DFT results

compound; symmetry; theory; V/N [Å3/atom]; experimental value
Cd4As2I3; Pa-3, No. 205; r²SCAN+D4; 30.9; volume 30.46 Å³/atom (diffraction)
Tl2TeI6; P21/c, No. 14; MS2; 41.5; volume 40.12 Å³/atom (diffraction)
BaCuSF; P4/nmm, No. 129; DFT-LDA; 17.6; -
Pt5Se4; P21/c; BLYP; 20.5; volume 18.35 Å³/atom (diffraction)
chalcopyrite TlCuSe2; -; DFT (PBE); 26.7; volume 24.81 Å³/atom (diffraction)
Bi7O5F11; C2, No. 5; HSEsol; 14.6; volume 14.85 Å³/atom (293 K, diffraction)
PrPt2; Fd-3m; AM05; 19.1; volume 19.09 Å³/atom (diffraction)
CsCl-type NiGa; -; BLYP; 13.2; volume 12.02 Å³/atom (diffraction)